Formula; Space group; System; Functional; Remark; Result; observed
Al2 In1 P3; Pmm2; neutral phosphorus vacancy (VP) (site 4 of 4), 24 atoms/cell; DFT-PBEsol; -; computed gap between filled and empty levels 0.000 eV; -
cubic Laves phase HfZn2; -; hafnium-site tantalum (TaHf), 12.5% Ta-doped; DFT-PBE; doubtful; density of states within about 0.4 eV of the Fermi level 0.873 states/eV per atom; -
W3MoS6Se2; Pm; P substituting for S (site 5 of 6), 1 in 12; r2SCAN+rVV10; doubtful: it includes the strain energy of another functional's geometry; substitution energy 1.78 eV; -
Cu1 In1 Ni1; P3m1; (11-20) surface plane, 4.2 Å slab; DFT-PBE; -; work function 4.29 eV; -
HfTiV2O8; Pm; -; DFT-PBE; -; volume 17.2 Å³/atom; -
Ba1 S3 Se1; P2_1/m; (100) surface plane, 5.4 Å slab; DFT-PBEsol; -; "mean distance to the nearest neighbour 2.391 Å; distance between the film's outermost nuclei 3.012 Å; shortest distance between two atoms 2.199 Å"; -
P2 S6 Sn1; R3; 2D sheet, thickness 1 layer; optB88-vdW; -; computed band gap 1.24 eV; bulk P2 S6 Sn1 (layered rhombohedral R3): band gap 2.3 eV (single crystal, UV-Vis-NIR transmission)
beta-Si3N4; P63/m; (0001) surface, 4.4 Å film; HSE06@PBE; -; ionization energy 6.75 eV; -
As2 C1 Ca2 Y2; P-6m2; arsenic-site selenium (SeAs), 25% Se-doped; DFT (r2SCAN); -; "lattice constant a 4.170 Å; lattice constant c 12.06 Å; mean distance from the doped site to its 6 nearest neighbours 3.027 Å; change in volume per atom 0.056 %"; -
3R-molybdenum diselenide; R3m; 2D sheet, 3-layer-thick film; DFT (LDA); doubtful; ionization energy 5.26 eV; -
K3 Na1; Fm-3m; -; DFT-PBE; -; "density of states within about 0.4 eV of the Fermi level 0.684 states/eV per atom; Drude plasma energy (mean over directions) 3.665 eV; resistivity times mean free path, ρλ (mean over directions) 25.16 10⁻¹⁶ Ω m²; energy of mixing from Na and K in the Im-3m structure 16.66 meV/atom"; -
rock-salt HfN; Fm-3m; -; revPBE; -; density of states within about 0.4 eV of the Fermi level 0.311 states/eV per atom; -